| Crystal | Symmetry | System | expt. | Method | Result |
|---|---|---|---|---|---|
| Pt3PdGeSi3 | Pm | +1.6% biaxial strain in the (001) plane | - | PBE | unit-cell parameter a 5.771 angstrom; lattice parameter b 3.697 angstrom; unit cell dimension c 5.974 angstrom; D_calc 11.06 g/cm3; average distance from each atom to its closest neighbor 2.459 angstrom; distance from silicon to the closest atom in its first coordination shell 2.427 angstrom |
| hexagonal ScTaInC | P6_3mc | +0.8% biaxial strain in the (0001) plane | - | PBEsol | unit-cell parameter a 3.232 angstrom; unit cell dimension c 14.55 angstrom; D_calc 8.900 g/cm3; average distance from each atom to its closest neighbor 2.410 angstrom; distance from carbon to the closest atom in its first coordination shell 2.170 angstrom; longest C bond length in the first coordination shell 2.262 angstrom |
| NaSr2LaTi4O12 | P-42m | -1.6% biaxial strain in the (001) plane | - | PBE | unit-cell parameter a 5.432 angstrom; unit cell dimension c 7.984 angstrom; D_calc 5.079 g/cm3; average distance from each atom to its closest neighbor 2.078 angstrom; distance from lanthanum to the closest atom in its first coordination shell 2.504 angstrom; longest La bond length in the first coordination shell 2.964 angstrom |
| rhombohedral ordered Ge0.5Si0.5C | R3m | -1% biaxial strain in the (11-20) plane | - | PBEsol | unit-cell parameter a 3.134 angstrom; unit cell dimension c 15.31 angstrom; D_calc 4.740 g/cm3; average distance from each atom to its closest neighbor 1.890 angstrom; distance from germanium to the closest atom in its first coordination shell 1.933 angstrom; longest Ge bond length in the first coordination shell 1.971 angstrom |
| orthorhombic MgCrB3O7 | Cmme | - | - | PBE+U | unit-cell parameter a 7.820 angstrom; lattice parameter b 11.88 angstrom; unit cell dimension c 4.492 angstrom |
| PdNiBi2 | Amm2 | - | - | PBE | unit-cell parameter a 4.205 angstrom; lattice parameter b 3.800 angstrom; unit cell dimension c 10.35 angstrom |
| GaAl4P5 | I-4m2 | +1% biaxial strain in the (001) plane | - | PBE | unit-cell parameter a 3.935 angstrom; unit cell dimension c 27.23 angstrom; D_calc 2.619 g/cm3; average distance from each atom to its closest neighbor 2.391 angstrom; distance from aluminum to the closest atom in its first coordination shell 2.388 angstrom; longest Al bond length in the first coordination shell 2.392 angstrom |
| tetragonal CoCuAl2 | P4/mmm | - | - | PBEsol | unit-cell parameter a 2.838 angstrom; unit cell dimension c 5.979 angstrom; D_calc 6.083 g/cm3; average distance from each atom to its closest neighbor 2.477 angstrom |
| hexagonal Pd6GeSi2 | P-6 | -1.5% uniaxial strain along [0001] | - | PBE | unit-cell parameter a 6.661 angstrom; unit cell dimension c 3.451 angstrom; D_calc 9.610 g/cm3; average distance from each atom to its closest neighbor 2.499 angstrom; distance from palladium to the closest atom in its first coordination shell 2.449 angstrom; longest Pd bond length in the first coordination shell 2.946 angstrom |
| Au2CuSn3 | P-3m1 | +2% uniaxial strain along [1-100] | - | PBEsol | unit-cell parameter a 4.320 angstrom; unit cell dimension c 15.98 angstrom; D_calc 10.63 g/cm3; average distance from each atom to its closest neighbor 2.699 angstrom; distance from tin to the closest atom in its first coordination shell 2.741 angstrom; longest Sn bond length in the first coordination shell 2.854 angstrom |
| rhombohedral In2NAs | R3m | - | - | PBE | unit-cell parameter a 3.929 angstrom; unit cell dimension c 20.01 angstrom; D_calc 5.933 g/cm3; average distance from each atom to its closest neighbor 2.322 angstrom; distance from indium to the closest atom in its first coordination shell 2.185 angstrom; longest In bond length in the first coordination shell 2.339 angstrom |
| trigonal Al2Cu | P-3m1 | +1.5% biaxial strain in the (11-20) plane | unstrained Al2Cu (khatyrkite, I4/mcm): density 4.42 g/cm³ (calculated from X-ray cell, natural crystal with minor Zn) | PBEsol | unit-cell parameter a 2.865 angstrom; unit cell dimension c 6.255 angstrom; D_calc 4.453 g/cm3; average distance from each atom to its closest neighbor 2.564 angstrom; distance from copper to the closest atom in its first coordination shell 2.564 angstrom; longest Cu bond length in the first coordination shell 2.865 angstrom |
| rock-salt PbTe | - | - | a = 6.46 Å (single crystal, 300 K), density 8.16 g/cm³ (300 K) | PBE | unit-cell parameter a 6.569 angstrom; D_calc 7.845 g/cm3; average distance from each atom to its closest neighbor 3.285 angstrom; distance from lead to the closest atom in its first coordination shell 3.285 angstrom; longest Pb bond length in the first coordination shell 3.285 angstrom |
| tetragonal NiCu2Zn | P4/mmm | - | a = 3.635, c = 3.635 Å | PBEsol | unit-cell parameter a 3.541 angstrom; unit cell dimension c 3.647 angstrom; D_calc 9.119 g/cm3; average distance from each atom to its closest neighbor 2.504 angstrom; distance from nickel to the closest atom in its first coordination shell 2.504 angstrom; longest Ni bond length in the first coordination shell 2.542 angstrom |
| SbNbO4 | Cmmm | - | SbNbO4 (stibiocolumbite, Pna21): density 5.728 g/cm³ (calculated from X-ray cell) | PBEsol | unit-cell parameter a 7.025 angstrom; lattice parameter b 7.139 angstrom; unit cell dimension c 3.181 angstrom; D_calc 5.800 g/cm3; average distance from each atom to its closest neighbor 2.026 angstrom; distance from niobium to the closest atom in its first coordination shell 1.947 angstrom |
| monoclinic Mg4HfSiO8 | C2/m | at 8 GPa | - | r2SCAN | unit-cell parameter a 10.15 angstrom; lattice parameter b 5.808 angstrom; unit cell dimension c 5.892 angstrom; D_calc 5.048 g/cm3; average distance from each atom to its closest neighbor 1.874 angstrom; distance from silicon to the closest atom in its first coordination shell 1.775 angstrom |